First-principles data

1. orthorhombic ZrSSe [Pmn21, no. 31]: vdW-DF3-opt2 computed energy band gap 0.54 eV [lab value: ZrSSe (P-3m1): band gap 1.46 eV (single crystal, n-type, approximate)]
2. YScCS [P-3m1]: AM05 computed energy band gap 0.00 eV
3. Ti3AuN [Pm-3m], +1% biaxial strain in the (001) plane: PBEsol frequency of the lowest Γ-point optical mode (negative values denote imaginary frequencies) 130.4 cm⁻¹
4. Au2TiSe3 [Imm2]: r²SCAN computed energy band gap 0.50 eV
5. cubic AlAs, ε_biax = +2% in the (111) plane, all other strains zero: PBEsol computed energy band gap 1.30 eV [lab value: unstrained AlAs (F-43m): band gap 2.16 eV (approximate)]
6. ZnP2 [P-3m1]: r2SCAN+rVV10 formation energy 0.11 eV/atom [lab value: ZnP2 (tetragonal, P41212): formation enthalpy -0.3513 eV/atom (298 K)]
7. AgF [P63/mmc], -1.2% biaxial strain in the (0001) plane: r²SCAN strain energy 0.609 meV per atom, direction-averaged in-plane stress σip (positive for tension) -0.593 GPa
8. tetragonal LaP2O4I [P4/mmm, no. 123]: PBEsol near-Fermi-level density of states (DOS, window half-width ≈ 0.2 eV) 0.220 states/eV per atom
9. cubic ScZrRhCu [F-43m, no. 216], (001)-plane biaxial strain: +1.5%: PET-OMAD-S (machine-learned potential) (remark: without LO-TO splitting) highest phonon wavenumber at q = 0 (without LO–TO splitting) 241 cm⁻¹
10. rhombohedral Ti2GaN [R3m, no. 160], lattice fixed to that of Ti2AlN: r²SCAN mean nearest-neighbour (NN) spacing 2.262 Å, average Ga-site bond length (12 nearest neighbors) 2.897 Å
11. Cs2Na3H5 [C2/m]: PET-MAD-S 1.6 (machine-learned potential) isotropic shear modulus μ (Hill approximation) 11.08 GPa, aggregate Young's modulus Y (VRH) 26.36 GPa, isotropic Poisson ratio (VRH) 0.190, polycrystalline longitudinal sound velocity 3.231 km/s, transverse elastic wave velocity in the polycrystal 1.999 km/s, Debye temperature ΘD from the average sound velocity 240.4 K
12. powellite (CaMoO4), ε_[001] = -1%, uniaxial: HSE06 computed direct gap Eg,dir 4.878 eV [lab value: unstrained CaMoO4 (tetragonal scheelite, I41/a): band gap 4.5 eV (single crystal, optical absorption)]
13. orthorhombic ZrTa2C2 [Immm, no. 71]: SCAN+rVV10 atomic volume 13.8 Å3/atom
14. Cu2B2STe3 [C2]: PET-MAD-S 1.6 (machine-learned potential) isotropic shear modulus μ (Hill approximation) 44.12 GPa, aggregate Young's modulus Y (VRH) 112.1 GPa, highest Γ-point phonon frequency of the simulation cell 564.3 cm⁻¹, isotropic Poisson ratio (VRH) 0.270, polycrystalline longitudinal sound velocity 4.844 km/s, transverse elastic wave velocity in the polycrystal 2.719 km/s
15. rhombohedral Cd3Hg2Te5 [R3m, no. 160]: Stillinger-Weber (force field) elastic tensor component C44 15.91 GPa, isotropic Poisson ratio (VRH) 0.318, polycrystalline longitudinal sound velocity 3.127 km/s, transverse elastic wave velocity in the polycrystal 1.615 km/s, Debye temperature ΘD from the average sound velocity 166.4 K
16. monoclinic Ca3HfZr2N6 [C2/m, no. 12]: AM05 (remark: doubtful) electron band mass 0.25 mₑ